Calculated properties

| Crystal | Space group | Method | Remark | Result | experiment |
|---|---|---|---|---|---|
| MgZnS2 | I-42d | HSE06 | - | theoretical min. direct gap 3.98 eV | - |
| Fe2B2O5 (iron pyroborate) | P-1 | HSE06 | - | theoretical min. direct gap 3.62 eV | band gap 3.6 eV (absorption edge from diffuse reflectance) |
| Pr1 Rb1 Te4 | P4/nbm | r2SCANh | 4f levels left out | theoretical min. direct gap 1.74 eV; theoretical band gap with SOC 0.92 eV | - |
| In1 S3 Sm1 | Pmc2_1 | HSE06 | 4f levels left out | theoretical min. direct gap 2.37 eV; theoretical band gap with SOC 2.20 eV | - |
| As1 Ga1 Se3 | Cmc2_1 | HSE06 | - | theoretical min. direct gap 1.70 eV; theoretical band gap with SOC 0.82 eV | - |
| Li2 Mn1 N2 | Ibam | HSE06 | - | theoretical min. direct gap 2.14 eV | - |
| Cu1 K1 Te1 | P6_3/mmc | HSE06 | - | theoretical min. direct gap 1.75 eV | - |
| Cl2 H1 Ho1 | P6_3/mmc | HSE06 | 4f levels left out | theoretical min. direct gap 5.40 eV; theoretical band gap with SOC 5.36 eV | - |
| Bi2S3 (bismuth sulfide) | Pnma | HSE06+D3 | - | theoretical min. direct gap 1.92 eV; theoretical band gap with SOC 1.38 eV; mass per unit volume 7.23 g/cm³; energy above the lowest-energy combination of other phases -90 meV/atom | band gap 1.3 eV (298 K), density 6.81 g/cm³ (bismuthinite, mineral, from specific gravity); Bi2S3 (Pnma): smallest direct gap 1.7 eV (electrodeposited film) |
| In1 Mg2 N4 Sb1 | Pc | HSE06 | - | theoretical min. direct gap 2.37 eV | - |
| cryolite-type sodium hexafluoroindate | - | HSE06 | - | theoretical min. direct gap 7.63 eV | - |
| Ca1 F3 Tl1 | R3m | HSE06 | - | theoretical min. direct gap 5.77 eV | - |
| Ca1 Cl4 Pb1 | C2/m | HSE06 | - | theoretical min. direct gap 4.74 eV | - |
| SiS2 (silicon disulfide) | P6_3mc | r2SCAN+rVV10 | - | theoretical min. direct gap 2.19 eV | - |
| O6 Pa1 V3 | R3 | HSE06 | - | theoretical min. direct gap 1.87 eV; mass per unit volume 6.84 g/cm³; energy above the lowest-energy combination of other phases 37 meV/atom | - |
| PbSnS2 | Pmc21 | HSE06 | - | theoretical min. direct gap 1.47 eV; theoretical band gap with SOC 0.83 eV | PbSnS2 (Pnma): optical gap 1.05 eV |
| Ba2ZnS3 | Pnma | HSE06 | - | theoretical min. direct gap 2.94 eV | band gap 3.18 eV (powder, optical absorption spectrum) |
| Cd2 Cu1 Ga1 Se4 | I-42m | HSE06 | - | theoretical min. direct gap 1.36 eV; theoretical band gap with SOC 1.26 eV | - |
| S1 Se1 Zn2 | P-4m2 | HSE06 | - | theoretical min. direct gap 2.82 eV; theoretical band gap with SOC 2.71 eV | - |
| CaB2C2 | I4/mcm | HSE06 | - | theoretical min. direct gap 1.66 eV; mass per unit volume 2.70 g/cm³; energy above the lowest-energy combination of other phases -61 meV/atom | - |
| Sr3WO6 | P21/c | r2SCANh | - | theoretical min. direct gap 4.55 eV; mass per unit volume 6.15 g/cm³; energy above the lowest-energy combination of other phases 6 meV/atom | - |
| HfZrO4 (HZO) | P2_1 | HSE06 | - | theoretical min. direct gap 5.85 eV; theoretical band gap with SOC 5.68 eV | - |
| Pb3Te2Br2 | R-3m | HSE06 | - | theoretical min. direct gap 1.73 eV | - |
| elpasolite Cs2NaInF6 | - | r2SCAN0 | - | theoretical min. direct gap 9.30 eV; mass per unit volume 4.96 g/cm³; energy above the lowest-energy combination of other phases -41 meV/atom | density 4.87 g/cm³ (K2NaCrF6 type, X-ray density) |
| Ir1 P3 Si3 | P1 | HSE06 | - | theoretical min. direct gap 2.08 eV; theoretical band gap with SOC 1.47 eV | Ir1 P3 Si3 (Cm): smallest direct gap 1.8 eV (powder, diffuse reflectance) |
| BiMgSe2I | C2/m | HSE06 | - | theoretical min. direct gap 2.32 eV | - |
| Cu2CdSiTeSe3 | Cm | HSE06 | - | theoretical min. direct gap 1.41 eV; theoretical band gap with SOC 1.29 eV | - |
| KLi6TaO6 | R-3m | HSE06 | - | theoretical min. direct gap 6.37 eV | - |
| BeB2C2 | Pmmn | HSEsol | - | theoretical min. direct gap 1.58 eV; mass per unit volume 2.38 g/cm³; energy above the lowest-energy combination of other phases 34 meV/atom | - |
| Ga1 O9 V3 | C2/c | HSE06 | - | theoretical min. direct gap 3.99 eV | - |
| HgIn4P4S | R3m | HSE06 | - | theoretical min. direct gap 1.12 eV; theoretical band gap with SOC 1.08 eV | - |
| Sr3MoO6 | R-3 | HSE06 | - | theoretical min. direct gap 3.92 eV; theoretical band gap with SOC 3.91 eV | - |